First-principles data

[r²SCAN] Ta3O7F (Cmmm, orthorhombic): theoretical density = 8.44 g/cm^3, energy above the convex hull of competing phases = -1 meV/atom, cohesive energy = 7.22 eV atom⁻¹
[diffusion Monte Carlo on cohesion (with LDA's fixed nodes, against r2SCAN+rVV10)] Li2(BF4)F (I41/amd, tetragonal): DMC correction to E_coh = 0.00 eV atom⁻¹
[r²SCAN] CeFe2H6 (Cmmm): formation energy = -0.26 eV atom⁻¹
[r²SCAN] In2Te (P-3m1, trigonal): net spin moment = 0.00 μ_B/atom
[HSE] LiBeN (P21/c, monoclinic): computed lowest direct bandgap = 4.17 eV
[r²SCAN] SrCu2S2 (P-3m1, trigonal): atomic volume = 18.5 Å^3/atom
[r²SCAN] GdZnGe (P63/mmc): atomic volume = 20.6 Å^3/atom
[r²SCAN] VPt3 (Pm-3m): largest atom-resolved magnetic moment = 1.69 Bohr magnetons, net magnetization = 0.27 T, modulus of the electron spin polarization P(E_F) = 62 %, energy of the lowest non-ferromagnetic order relative to the ferromagnetic state = 40.9 meV per magnetic atom; vs experimental value: saturation moment per atom = 0.025 μB (4.2 K, high-field magnetization to 150 kOe); VPt3 (phase not stated): ordered moment = 1 μB (for V, 1.7 K, atomically ordered)